Calculated properties

VRh₂Ga (#139) was studied in DFT-HSE06 (remark: doubtful: it includes the strain energy of another functional's geometry), where its ΔE_f equals -0.83 eV atom⁻¹.
Within DFT-r2SCAN, Y₃Pt₂Ga₄ (#12) is found to have a ΔE_f of -1.06 eV atom⁻¹.
Within DFT-PBEsol, Cu2CdGeSe2S2 (Fmm2) is found to have a ΔE_f of -0.38 eV atom⁻¹.
Within PET-OMAD-S (machine-learned potential), Pt8Ag (I4/mmm) is found to have a ΔE_f of 0.06 eV atom⁻¹.
Ti4InGeC2 (P-6m2) was studied in N12 (remark: doubtful: it includes the strain energy of another functional's geometry), where its ΔE_f equals -0.79 eV atom⁻¹.
Within DFT-HSE06, CsSbF4 (C2) is found to have a ΔE_f of -2.61 eV atom⁻¹.
Hf₄TaSb₄ (#87) was studied in PET-MAD-S 1.6 (machine-learned potential), where its ΔE_f equals -0.51 eV atom⁻¹.
Pd₂Au₃Sn₂ (#12) was studied in vdW-DF3-opt2 (remark: doubtful: it includes the strain energy of another functional's geometry), where its ΔE_f equals -0.24 eV atom⁻¹.
Within r²SCAN+SOC, TaW₃Mo₈ (#71) is found to have a ΔE_f of -0.05 eV atom⁻¹.
CdTe (P42/mnm) was studied in DFT-PBEsol, where its ΔE_f equals -0.33 eV atom⁻¹. Experiment gives CdTe (zincblende, F-43m) a formation enthalpy of -22.1 kcal/mol.
W₂TlInO₂Br₈ (#2) was studied in DFT (LDA) (remark: doubtful: it includes the strain energy of another functional's geometry), where its ΔE_f equals -1.31 eV atom⁻¹.
Within PET-OMat-S+D3(BJ) (machine-learned potential), ScSb₃Se₄Te₂ (#8) is found to have a ΔE_f of -0.58 eV atom⁻¹.
Within rev-vdW-DF2, Sc2TaC2 (C2/c) (remark: doubtful: it includes the strain energy of another functional's geometry) is found to have a ΔE_f of -0.71 eV atom⁻¹.
Within PET-MAD-S 1.6 (machine-learned potential), Ag₄Zn₄InGa₃ (#156) is found to have a ΔE_f of 0.03 eV atom⁻¹.
Within WC, RbNa₂Au₃Bi₂ (#166) (remark: doubtful: it includes the strain energy of another functional's geometry) is found to have a ΔE_f of -0.30 eV atom⁻¹.
Within mBEEF, KCuTe (P63/mmc) (remark: doubtful: it includes the strain energy of another functional's geometry) is found to have a ΔE_f of -0.72 eV atom⁻¹.
Within DFT (LDA), Au4Ga3Sn3 (P3m1) is found to have a ΔE_f of -0.23 eV atom⁻¹.
Sr2TiRuO6 (Fm-3m) was studied in DFT-HSE06, where its ΔE_f equals -2.57 eV atom⁻¹.
Ti₄Ag₃AuZn₈ (#139) was studied in MACE-MPA-0 (machine-learned potential), where its ΔE_f equals -0.09 eV atom⁻¹.
Sn4CdHgSe2Te4 (C2) was studied in OFR2 (remark: doubtful: it includes the strain energy of another functional's geometry), where its ΔE_f equals -0.28 eV atom⁻¹.
β-NaS (P63/mmc) was studied in SevenNet-0 (machine-learned potential), where its ΔE_f equals -0.83 eV atom⁻¹. Measurements on it find a formation enthalpy of -398 kJ/mol for Na2S2 (powder, 298.15 K, experimental value quoted from the National Bureau of Standards tables).
Within DFT-PBEsol, Pd3Ni3GeSi2 (P-62m) is found to have a ΔE_f of -0.60 eV atom⁻¹.
U₂SbAsSe₂ (#11) was studied in DFT-r2SCAN, where its ΔE_f equals -1.28 eV atom⁻¹.
Within DFT-r2SCAN, a 2D form of V₂CS₂ (#164) (1L nanosheet) (remark: doubtful: it includes the strain energy of another functional's geometry) is found to have a ΔE_f of -0.88 eV atom⁻¹.